Computed values

| Crystal | Space group | Case | Functional | Remark | Result | experiment |
|---|---|---|---|---|---|---|
| LaAu6(001) | C2/c | 8.9 Å film | PBEsol | - | specific surface energy 1.04 J m-2 | - |
| Na4Ca2Ge2ICl11 | P1 | far pair | r2SCAN | - | binding energy Eb of the defect pair (negative for attraction) 0.144 eV | - |
| BaMg5Pt2(010) | Immm | 4.1 Å film | v2-sregTM | - | vacuum work function 3.19 eV | - |
| ZrTeS4 | C2/m | atomically thin sheet, 3 layers | rVV10 | - | cleavage energy Ecl 0.38 J m-2 | - |
| RbScCr2O8 | C2/m | point defect F_O (site 1 of 3), 1 in 24 | PBEsol | - | substitution energy -0.35 eV | - |
| KNaPdSe2(110) | Cmc2_1 | 3.6 Å film | PBEsol | - | mean nearest-neighbour distance 2.596 Å; vertical distance between the film's topmost and bottommost nuclei 3.980 Å; closest atom–atom distance 2.337 Å | - |
| Cd3ZnO4 | Pmn2_1 | point defect Ga_Cd (site 1 of 2), 1 in 12 | r2SCAN | - | calculated largest energy gap near the Fermi level 0.283 eV; calculated occupied-unoccupied gap 0.000 eV | undoped Cd3ZnO4 (alloy, Fm-3m): optical gap 2.8 eV |
| Nb3Al2C(001) | P4_132 | 3.5 Å film | LDA | doubtful | vacuum work function 4.12 eV | - |
| HfZr2(11-20) | P6/mmm | 9.9 Å film | HSE06 | - | DOS near EF (about ±0.2 eV) 1.029 states/eV per atom | - |
| FrRb3Se2 | P-4m2 | neutral point defect V_Rb (site 3 of 3), 24-atom cell, from the pure elements | HSE06 | doubtful: it includes the strain energy of another functional's geometry | E_form 2.85 eV | - |
| Pb3CdS2Se2(10-10) | R-3m | 6.0 Å film | LDA | - | electron affinity χ 4.67 eV | - |
| GaAl2B2As5(11-20) | R3m | 7.5 Å film | HSE06 | - | calculated minimum direct energy gap 1.732 eV | - |